{"formula": "InI2", "case": "(001) film, about 11 Å thick", "xc": "HSE12", "calculated bandgap energy [eV]": 2.78}
{"formula": "Cd4HgS2Se3", "sg": "R3m, No. 160", "xc": "r²SCAN", "mean atomic volume [Å³/atom]": 27.6}
{"formula": "Nb3TeI7", "sg": "P3m1", "case": "sheet, 1 layer", "xc": "DFT-LDA", "remark": "doubtful", "ionisation energy [eV]": 4.96}
{"formula": "rocksalt CrN", "xc": "r²SCAN", "remark": "not the ground state", "density of states within about 0.4 eV of the Fermi energy [states/eV per atom]": 0.477, "spin polarisation of the electronic states near the Fermi level [%]": 83.94, "largest atomic spin magnetic moment [Bohr magnetons]": 2.631, "experiment": "ordered moment = 2.4 μB (for Cr, in the orthorhombic phase below the Néel point, by neutron diffraction)"}
{"formula": "TiNb5", "sg": "C2/m", "case": "W substituting for Ti, 1 in 4", "xc": "DFT-LDA", "density of states within about 0.4 eV of the Fermi energy [states/eV per atom]": 1.419}
{"formula": "In2ZrTiF10", "sg": "Cm", "xc": "r²SCAN", "remark": "doubtful: it includes the strain energy of another functional's geometry", "E_mix (ref. InTiF5 and InZrF5, both Imm2) [meV atom⁻¹]": -1.129}
{"formula": "AlAs4In6P3", "sg": "Cm, No. 8", "case": "Al_As^{0} (site 3 of 4), 42 atoms per supercell, pure elements as reference", "xc": "r²SCAN", "defect formation energy [eV]": 0.98}
{"formula": "NbRh", "sg": "P4/mmm", "case": "(101) surface, 9.1 Å film", "xc": "HSE", "workfunction [eV]": 4.55}
{"formula": "IO2SrY", "sg": "I4mm, No. 107", "xc": "HSE", "mean atomic volume [Å³/atom]": 22.8}
{"formula": "cubic Laves phase Co2Y", "sg": "Fd-3m, No. 227", "case": "Ta_Y, 1/8 substitution", "xc": "PET-OMat-S (machine-learned potential)", "substitution energy [eV]": 0.62}
{"formula": "barium scandium arsenide (BaScAs)", "sg": "P4/nmm, No. 129", "xc": "HSE", "density of states within about 0.2 eV of the Fermi energy [states/eV per atom]": 0.477}
{"formula": "Sc2HfZn6 intermetallic", "sg": "P6/mmm, No. 191", "case": "(10-10) surface plane, film 6.4 angstroms in thickness", "xc": "GGA-PBEsol", "surface formation energy [J m-2]": 1.68}